Simulation summary

Experiment gives TiO2 (P42/mnm) at ambient pressure a volume of 10.39 Å³/atom (300 K, diffraction).
Q: What does SevenNet-0 (machine-learned potential) give for TiO₂ (No. 92) (at 6 GPa)?
A: The volume is 11.4 Å³ per atom.

As measured, unstrained Si3N4 (P63/m) has a volume of 10.39 Å³/atom (150 K, diffraction).
Task: estimate the PET-OMat-S+D3(BJ) (machine-learned potential) result for willemite-II Si₃N₄ (No. 220) ((001) plane strained biaxially by +2%).
Answer: volume 9.8 Å³ per atom

When unstrained InTe (B37, I4/mcm) is measured, a = 8.444, c = 7.136 Å. When unstrained InTe (tetragonal, I4/mcm) is measured, the density is 6.29 g/cm³.
Q: What does GGA-PBEsol give for InTe (No. 140) ((001) plane strained biaxially by +3%)?
A: The lattice constant a is 8.582 Å, the lattice constant c is 6.943 Å, the density is 6.297 g/cm³, the mean distance to the nearest neighbour is 2.990 Å, the shortest distance from Te to its first shell of neighbours is 2.829 Å and the longest distance from Te to its first shell of neighbours is 2.829 Å.

Q: What does MACE-MPA-0 (machine-learned potential) give for InAu₇O₄ (No. 12)?
A: The volume is 18.9 Å³ per atom.

Q: What does GGA-PBEsol give for ordered Ge₀.₅Si₀.₅O₂ (No. 20)?
A: The mean electron effective mass is 0.54 electron masses.

Q: What does MACE-MPA-0 (machine-learned potential) give for CaC2-type YC₂ ((100) biaxial strain, ε∥ = +3%, ε⊥ = 0)?
A: The energy relative to the unstrained cell is 23.79 meV/atom and the mean in-plane stress, positive in tension is 8.319 GPa.

Experimentally, unstrained SiC (3C, F-43m) has a smallest direct gap of 6.0 eV (298 K).
Q: What does GFN1-xTB (tight binding) give for 21R-SiC (No. 160) (ε_[0001] = -0.75%, uniaxial)?
A: The theoretical smallest direct gap is 2.972 eV.

Measurements on MoSSe (P3m1) find an optical gap of 1.78 eV (film, 1 layer, 0 K, photoluminescence of the neutral exciton).
Q: What does PBE+D3(BJ) give for MoSSe (No. 186)?
A: The theoretical band gap is 0.67 eV.

Task: estimate the rVV10 result for SiSI2 (C2/m) (-1.5% uniaxial strain along [010]).
Answer: lattice constant a 15.01 Å, lattice constant b 3.587 Å, lattice constant c 11.11 Å, density 4.019 g/cm³, mean distance to the nearest neighbour 2.436 Å and shortest distance from S to its first shell of neighbours 2.072 Å

As measured, Au (Fm-3m) at ambient pressure has a plasma energy of 9.03 eV (Drude fit by eye to infrared optical constants).
Task: estimate the TPSS result for Au (at 2 GPa).
Answer: density of states within about 0.2 eV of the Fermi level 0.280 states/eV per atom, mean Fermi velocity 13.58 10⁵ m/s, Drude plasma energy (mean over directions) 8.957 eV and resistivity times mean free path, ρλ (mean over directions) 8.441 10⁻¹⁶ Ω m²

Task: estimate the DFT-LDA result for Hf3Si3N8 (P-6).
Answer: volume 13.1 Å³ per atom

Task: estimate the GGA-PBE result for PbSnSeTe (R3m).
Answer: lattice constant a 4.463 Å, lattice constant c 21.95 Å, density 7.006 g/cm³ and mean distance to the nearest neighbour 3.099 Å

Q: What does GGA-PBE give for K3NaCr2O8 (P-3m1) (+3% uniaxial strain along [0001], other dimensions held)?
A: The theoretical band gap is 2.96 eV.

Task: estimate the SevenNet-l3i5 (machine-learned potential) result for MoSiC2 (P63mc) (+1% biaxial strain in the (0001) plane).
Answer: energy relative to the unstrained cell 3.062 meV/atom and mean in-plane stress, positive in tension 4.181 GPa

Task: estimate the CHGNet 0.3.0 (machine-learned potential) result for In2V2O3S3 (C2) (-0.8% biaxial strain in the (001) plane).
Answer: volume 17.6 Å³ per atom

Q: What does rVV10 give for Al₂B₂N₃As (No. 25) (at 2 GPa) (remark: doubtful)?
A: The hole mass (harmonic mean over directions) is 1.260 m_e.

Experiment gives unstrained AgCl (Fm-3m) an electron mass of 0.43 m_e (polaron).
Task: estimate the GFN1-xTB (tight binding) result for rock-salt AgCl (Fm-3m) (+4.5% shear strain between [001] and [110]).
Answer: mean electron effective mass 0.74 electron masses

Task: estimate the GGA-PBE result for AsTe (No. 216).
Answer: formation energy 0.40 eV per atom

Task: estimate the r²SCAN result for ordered PbGe₀.₅Si₀.₅O₄ (No. 35) (remark: doubtful: the gap is so narrow that the bands may be inverted).
Answer: hole mass (harmonic mean over directions) 1.804 m_e

Task: estimate the PET-OMat-S (machine-learned potential) result for TaNbP4 (Cm) (-0.75% uniaxial strain along [100]).
Answer: energy relative to the unstrained cell 0.682 meV/atom and uniaxial stress, positive in tension -1.791 GPa

Task: estimate the GLLB-SC result for ordered In₀.₅Al₀.₅GaO₃ (No. 146).
Answer: mean electron effective mass 0.29 electron masses

Q: What does DFT-LDA give for LaLuY2O6 (I-42m) (remark: doubtful: it includes the strain energy of another functional's geometry)?
A: The formation energy is -3.55 eV per atom.

Q: What does GGA-PBE give for HfTiNbN₃ (No. 44)?
A: The density of states within about 0.2 eV of the Fermi level is 0.353 states/eV per atom.

Q: What does SevenNet-l3i5 (machine-learned potential) give for Cd₂InGaO₅ (No. 194)?
A: The elastic constant C44 is 22.75 GPa, the Poisson's ratio (Hill average) is 0.395, the longitudinal speed of sound in a polycrystal is 5.146 km/s, the transverse speed of sound in a polycrystal is 2.144 km/s and the elastic Debye temperature is 298.7 K.

Q: What does GGA-PBE give for Pr4Mn2As5 (P-3m1)?
A: The formation energy is -1.11 eV per atom.

Task: estimate the GGA-PBE result for ordered BaZr₀.₅Ti₀.₅O₃ (No. 123) ((110) plane strained biaxially by -1.5%).
Answer: volume 13.8 Å³ per atom

Task: estimate the GGA-PBEsol result for a sheet of TiSSe (+1.2% uniaxial strain in its plane, at right angles to a shortest lattice vector).
Answer: lattice constant a 3.393 Å, lattice constant b 5.987 Å, mean distance to the nearest neighbour 2.437 Å, height between the outermost atoms 3.137 Å, shortest distance from Ti to its first shell of neighbours 2.382 Å and longest distance from Ti to its first shell of neighbours 2.551 Å

Q: What does SevenNet-0 (machine-learned potential) give for TiSiO₄ (No. 3) (ε_[010] = +0.75%, uniaxial)?
A: The energy relative to the unstrained cell is 0.187 meV/atom and the uniaxial stress, positive in tension is 0.477 GPa.

Task: estimate the GGA-PBEsol result for PtCoGeSi (No. 6).
Answer: formation energy -0.58 eV per atom

Task: estimate the GGA-PBEsol result for ordered AlP₀.₅Sb₀.₅ (No. 115).
Answer: density 3.494 g/cm³, mean distance to the nearest neighbour 2.473 Å, lattice constant a 4.106 Å, lattice constant c 5.828 Å and mean distance from the P site to its 4 nearest neighbours 2.424 Å

Task: estimate the r²SCAN result for BaSnN₃ (No. 221) (at 1.5 GPa).
Answer: lowest optical phonon at the zone centre (negative if imaginary) 129.5 cm⁻¹

Q: What does GGA-PBEsol give for ordered Sc₀.₄In₀.₂Ga₀.₄N (No. 71) (at 6 GPa)?
A: The volume is 10.6 Å³ per atom.